Calculated properties

| formula | space group | system | functional | calculated band gap Eg [eV] | measured |
|---|---|---|---|---|---|
| cubic potassium ruthenium oxide (KRuO₃) | Pm3̄m | - | OFR2 | 0.0 | - |
| Pb5SnSe6 | P4/mmm | - | HISS | 0.4 | - |
| rhombohedral Er2 Sb1 Se1 | R3̄m | - | HISS | 0.0 | - |
| hexagonal Br2 H1 Lu1 | P6₃/mmc | - | rev-vdW-DF2 | 3.5 | - |
| orthorhombic Na2 O3 Si1 | Cmc2₁ | - | DD-RSH-CAM | 8.5 | - |
| tetragonal C1 Hf2 N2 Zr2 | I4̄m2 | superlattice with 1/1 periodicity | LDA+SOC | 0.0 | - |
| monoclinic intermetallic Mg₂CoRhGa₃ | Cm | superlattice with 1/1 periodicity | r2SCAN | 0.0 | - |
| LaFeGe3 | I4mm | - | HSE12s | 0.0 | - |
| AlB2-type VB2 | P6/mmm | - | PBEsol | 0.0 | band gap 0 eV (a metal, no gap) |
| Ni2AsSe2 | - | sheet, two layers, turned 180°, Se over Se | HSE06+D3(BJ) | 0.0 | - |
| tetragonal intermetallic Co₂AgAl | P4/mmm | - | WC | 0.0 | - |
| tetragonal P1 Sb2 Y3 | I4/mmm | - | HSE06 | 0.0 | - |
| triclinic As1 Ba4 P1 Sb2 Sn2 | P1̄ | superlattice with 2/2 periodicity | optPBE-vdW | 0.0 | - |
| cubic intermetallic AuZn₂ | Fm3̄m | - | LDA | 0.0 | - |
| H1 Se2 V1 | - | nanosheet | HSE06+D3 | 2.4 | - |
| orthorhombic intermetallic BaAuGa | Pnma | - | vdW-DF-cx | 0.0 | - |
| MoW | P4/nmm | 2 + 2 superlattice | r2SCAN | 0.0 | - |
| tetragonal intermetallic Fe₂CoNi₄W | P4/mmm | superlattice with 1/1 periodicity | HSE12s | 0.0 | - |
| orthorhombic intermetallic LaPdAlGa | Amm2 | superlattice with 1/1 periodicity | PBEsol | 0.0 | - |
| orthorhombic intermetallic TiWMoCo | Imm2 | - | PBEsol+DMFT | 0.0 | - |
| SbInO3 | R3c | - | LDA | 2.6 | - |
| CdPbZr6 | P4/mmm | 1 + 1 superlattice | HSE06 | 0.0 | - |
| trigonal ordered Al₀.₅Ga₀.₅N | P3m1 | superlattice with 1/1 periodicity | PBEsol | 2.8 | - |
| triclinic Bi2 P1 Pb1 Sb1 Sn1 Zn2 | P1 | superlattice with 2/2 periodicity | PBEsol | 0.0 | - |